Simulation summary

Calculations on a (0001) slab of rhombohedral indium sesquioxide (4.8 Å thick film) with DFT-LDA yield an ionization potential (IP) of 5.83 eV. Experimentally, In2O3 (Ia-3) has an ionisation energy of 8.15 eV. With DFT (r2SCAN), we obtain for a film, in (0001) orientation, of aluminium oxide (Al2O3) (slab thickness of about 13 Å) an ionization potential (IP) of 6.92 eV. With PBE+D3(BJ), we obtain for a two-dimensional (2D) nanosheet of BiSbTe3 (space group R3m, No. 160) (1 layer thick) (remark: doubtful) an ionization potential (IP) of 5.09 eV. Calculations on a (001) slab of NaCl-type tin(II) selenide (14.9 Å thick film) with MS2 yield an ionization potential (IP) of 3.98 eV. In experiments on SnSe (orthorhombic (GeS-type, Pnma)), the ionisation energy is 4.92 eV ((100) face, XPS secondary cut-off). With DFT (PBE), we obtain for a (0001) slab of InScO3 (space group R-3, No. 148) (14.5 Å thick film) an ionization potential (IP) of 6.08 eV. Calculations on a (11-20) slab of ordered Ga0.5Al0.5Sb (space group R3m, No. 160) (8.6 Å thick film) with DFT (PBE) yield an ionization potential (IP) of 4.62 eV. With DFT (PBEsol), we obtain for the (111) surface of PbF2 (space group Fm-3m) (13.6 Å film) an ionization potential (IP) of 6.55 eV. With DFT (PBE), we obtain for a (100) slab of α-lead(IV) oxide (space group Pbcn, No. 60) (7.6 Å thick film) an ionization potential (IP) of 7.55 eV. Calculations on a (0001) slab of ilmenite LN (18.9 Å thick film) with PW91 yield an ionization potential (IP) of 6.86 eV. With HSE06@PBE, we obtain for a two-dimensional (2D) nanosheet of Ga6Te5Se (remark: doubtful) an ionization potential (IP) of 5.71 eV. With HSE06@PBE, we obtain for the (11-20) surface of 4H-ZnS (space group P63mc) (5.7 Å film) an ionization potential (IP) of 6.98 eV. Experimentally, ZnS (phase not stated) has an ionisation energy of 7.5 eV (photothreshold). Calculations on a (100) film of BaHCl (about 9 Å thick, with Sr for the outermost Ba) with PBE+D3 yield an ionization potential (IP) of 5.62 eV. Calculations on the (001) surface of pyrite-type SnO2 (space group Pa-3) (5.1 Å film) with RPBE yield an ionization potential (IP) of 7.15 eV. When SnO2 (P42/mnm) is measured, the ionisation energy is 8.6 eV. Calculations on a two-dimensional (2D) nanosheet of HgGeBr5Cl with DFT (PBEsol) (remark: doubtful) yield an ionization potential (IP) of 6.84 eV. Calculations on a (10-10) slab of lonsdaleite (carbon) (space group P63/mmc, No. 194) (17.4 Å layer with hydrogen surface passivation) with DFT (r2SCAN) yield an ionization potential (IP) of 2.85 eV. With DFT-LDA, we obtain for a (110) slab of zinc-blende aluminium phosphide (space group F-43m, No. 216) (9.7 Å thick film) an ionization potential (IP) of 5.78 eV. Calculations on the (010) surface of Mg4ZnO5 (space group Immm) (6.3 Å film) with DFT (PBEsol) yield an ionization potential (IP) of 4.94 eV. With r2SCAN+rVV10, we obtain for a sheet of NbOI2 (space group C2) (1 layer) an ionization potential (IP) of 5.54 eV. With hybrid DFT (HSE06), we obtain for a sheet of GeBiAsSe4 (remark: doubtful) an ionization potential (IP) of 5.09 eV. Calculations on a (010) slab of AlGaInP3 (space group Cm, No. 8) (4.0 Å thick film) with HSE06@PBE yield an ionization potential (IP) of 6.16 eV. Calculations on the (100) surface of stishovite (SiO2) (space group P42/mnm) (14.7 Å film) with AM05 yield an ionization potential (IP) of 8.43 eV. When SiO2 (amorphous) is measured, the ionisation energy is 9.4 eV. Calculations on a (010) slab of Zn2CdMgO4 (space group Amm2, No. 38) (7.9 Å thick film) with PBE+D3 yield an ionization potential (IP) of 5.55 eV. With r2SCAN+rVV10, we obtain for a two-dimensional (2D) nanosheet of Ga2In2Se3Te (space group Pm, No. 6) (2-layer stack) (remark: doubtful) an ionization potential (IP) of 5.45 eV. With PBE0@PBE, we obtain for a (010) slab of Al3GaAs3Sb (space group Cm, No. 8) (10.2 Å thick film) an ionization potential (IP) of 5.78 eV.